Q: What does optB88-vdW give for Mg3La4 (Cmmm)?
A: The N(E) within ~0.4 eV of EF is 1.512 states/eV per atom.

Q: What does r2SCAN give for a Nb-for-Co substitution (6-fold site) in Hf4Co7Ge6 (No. 229) (on 1 of 14 sublattice sites)?
A: The substitution energy is 0.34 eV.

Task: estimate the PBEsol result for neutral Ga on the Al site (site 1 of 4) in Ga2Al4P3As3 (No. 6) (24-atom supercell, referenced to the pure elements).
Answer: formation energy E_f 0.32 eV

Q: What does HSE06 give for the In3Ga2As4Sb(11-20) surface (No. 160) (6.4 Å thin film)?
A: The EA is 4.35 eV.

Q: What does r2SCAN give for Mn2Fe3 (C2/m) (remark: doubtful: the cells may be in different spin or electronic states, so their differences needn't come from the stated change)?
A: The net magnetic moment μ is 1.48 μ_B/atom.

Task: estimate the HSE06 result for the BaZrO3(11-20) surface (No. 167) (5.9 Å thin film).
Answer: calculated minimum direct energy gap 4.826 eV
Experiment gives bulk BaZrO3 (cubic perovskite, Pm-3m) a smallest direct gap of 4.89 eV (UV-visible transmittance).

Q: What does HSE06 give for Cs5CuBi2 (No. 166)?
A: The formation energy from the elements is -0.36 eV/atom.

Q: What does SevenNet-l3i5+D3(BJ) (machine-learned potential) give for a neutral O self-interstitial in MgCd3Sn2O8 (No. 6) (56-atom supercell, referenced to the pure elements)?
A: The formation energy E_f is 1.45 eV.

Task: estimate the r2SCANh result for a neutral Te monovacancy in W3MoS6Te2 (No. 187) (36-atom supercell) (remark: doubtful).
Answer: calculated largest eigenvalue gap in the neighborhood of the Fermi level 0.253 eV and calculated gap between the highest occupied and lowest unoccupied levels 0.253 eV

Q: What does r2SCAN give for YSc2Hf3C6 (No. 12)?
A: The volume is 13.2 A^3/atom.

Q: What does r2SCAN give for the Rb2CuAuCl2Br4(100) surface (No. 139) (14.8 Å thin film)?
A: The EA is 5.40 eV.

Task: estimate the vdW-DF-cx result for a (11-20) surface slab of NiSnBi (≈8-Å-thick layer with the outermost Sn substituted by Sb, indices in the ordered crystal's lattice basis) (remark: doubtful).
Answer: N(E) within ~0.2 eV of EF 0.446 states/eV per atom